SbTe2 [P-3m1, no. 164] by vdW-DF3-opt2 -> formation energy -0.04 eV/atom
HgSnAs2 [I-42d, no. 122] by r2SCAN+rVV10 -> shear modulus 25 GPa, Young's modulus 66 GPa
gadolinium pyrosilicate [P2_1/c, no. 14] by r2SCAN -> volume 11.9 Å³/atom; vs experiment: Gd2Si2O7 (P-1): volume 12.29 Å³/atom (diffraction)
rhombohedral aluminum carbide by r2SCAN+rVV10 -> calculated least direct gap 2.38 eV
VO2 [C2] by r2SCAN+U, at 300 K with vibrations -> volume at 300 K with vibrations by r2SCAN+U 11.45 Å³ per atom; vs experiment: VO2 (P21/c): volume 9.84 Å³/atom (diffraction)
Zr3NiO [Cmcm, no. 63] by r2SCAN, with independent particles -> film's extinction coefficient k at 193 nm 2.04, film's refractive index n at 193 nm 1.27
NaZn(SO4)F [C2/c, no. 15] by r2SCAN -> shear modulus 30 GPa, Young's modulus 80 GPa
Li5ReN4 [Pmmn, no. 59] by r2SCANh -> electronic permittivity 4.00, lowest optical vibration at Γ 120 cm⁻¹, highest vibration at Γ, with the longitudinal shift 983 cm⁻¹
LiCu5I6 [P3m1, no. 156] by r2SCAN with independent particles and HSE06's gap, where absorption reaches 1 per μm -> photon energy at which absorption reaches 1 per μm 3.20 eV
Y3Au4Zn2 [Imm2, no. 44] by r2SCAN -> shear modulus 21 GPa, Young's modulus 57 GPa
Ti5FeCo6 [Immm, no. 71] by r2SCAN -> shear modulus 95 GPa, Young's modulus 239 GPa
Hf3Si2 [P4/mbm, no. 127] by r2SCAN -> volume 17.9 Å³/atom
L12 PdCu3, (1 1 1) slab by r2SCAN -> work function 4.78 eV
defect chalcopyrite ZnGa2S4 [I-4] by r2SCAN -> lattice thermal conductivity along a at 300 K by the Boltzmann equation in r2SCAN 13.67 W/(m K), lattice thermal conductivity along b at 300 K by the Boltzmann equation in r2SCAN 13.67 W/(m K), lattice thermal conductivity along c at 300 K by the Boltzmann equation in r2SCAN 18.24 W/(m K), free path beyond which half of the heat is carried at 300 K by the Boltzmann equation in r2SCAN 176.7 nm, mean lattice thermal conductivity with one isotope of each element at 300 K by the Boltzmann equation in r2SCAN 15.71 W/(m K), share of the heat-carrying phonons' scattering that is by four-phonon collisions at 300 K by the Boltzmann equation in r2SCAN 7.7 %
TiMn2 [P63/mmc] by r2SCAN -> calculated band gap 0.00 eV
Zr2Se [P6_3/mmc, no. 194], (10-10) slab by r2SCAN -> work function 4.07 eV